Simulation summary

Within r²SCAN, orthorhombic La2PtAu in Amm2 is found to have a width of the hyperbolic frequency range of 0.00 eV and an average interband ε₂ between 800 and 2500 nm of 25.
Experimentally, HgS (cinnabar, P3121) has a bulk modulus of 19.4 GPa (powder, compressibility data). Within r²SCAN+rVV10, wurtzite HgS is found to have a bulk modulus of 62 GPa.
Within r²SCAN+SOC, tetragonal PbHg4F10 in I4/m is found to have a hole-band spin splitting of 0.00 meV, a valence-band linear Rashba/Dresselhaus spin-splitting coefficient of 0.00 eV Å, a conduction-band spin splitting of 0.00 meV and a linear spin-splitting coefficient of the conduction band of 0.00 eV Å.
Within r²SCAN, TaV2W2 in R-3m is found to have a shortest W–W bond length of 2.64 angstrom, a nearest-neighbour V–W distance of 2.66 angstrom and a nearest-neighbour Ta–W distance of 2.72 angstrom.
rhombohedral CuInTe2 in R3m was studied in r²SCAN+rVV10, where its orbital-resolved DOS at E_F for Cu 3d (eV⁻¹ per Cu atom) equals 0.065, its orbital-resolved DOS at E_F for In 5s (eV⁻¹ per In atom) equals 0.045, its orbital-resolved DOS at E_F for In 5p (eV⁻¹ per In atom) equals 0.013, its orbital-resolved DOS at E_F for Te 5s (eV⁻¹ per Te atom) equals 0.004 and its orbital-resolved DOS at E_F for Te 5p (eV⁻¹ per Te atom) equals 0.077.
monoclinic KMnF4 in P2_1/c was studied in r²SCAN+U, where its bulk modulus equals 43 GPa.
Within r²SCAN+rVV10, monoclinic Sr2AcPaAs4 in P2/m is found to have a nearest-neighbour Pa–As distance of 2.85 angstrom, a nearest-neighbour Sr–As distance of 3.10 angstrom and a nearest-neighbour Ac–As distance of 3.11 angstrom.
tetragonal Rb2PaPuO6 in P4/mmm was studied in r²SCAN+U, where its total magnetic moment per atom equals 0.00 μB per atom.
Within r²SCAN, monoclinic PbAuAsO4 in P2/c is found to have a principal component of the electric field gradient at the lead site of -22.1 ×10²¹ V/m², a quadrupole asymmetry parameter for lead of 0.42, a principal component of the electric field gradient at the arsenic site of 3.24 ×10²¹ V/m², a quadrupole asymmetry parameter for arsenic of 0.98, an absolute value of the nuclear quadrupole coupling constant of arsenic of 24.4 MHz and a highest nuclear quadrupole resonance frequency of arsenic of 14.0 MHz.
orthorhombic Sc14HfTi in Amm2 was studied in r²SCAN, where its average QTAIM charge of Hf equals -3.15 e and its average QTAIM charge of Ti equals -1.69 e.
Within r²SCAN, orthorhombic Mg6AuSn2 in Immm is found to have an electronic density of states N(E_F) with SO coupling of 0.40 per eV per atom.
tetragonal Hf2TiPd4Sb4 in I-42m was studied in r²SCAN, where its electron occupation of the 5s subshell per antimony atom equals 1.6, its centroid of the occupied Sb 5s PDOS (E_VBM = 0) equals -9.79 eV, its electron occupation of the 5p subshell per antimony atom equals 3.7 and its centroid of the occupied Sb 5p PDOS (E_VBM = 0) equals -3.10 eV.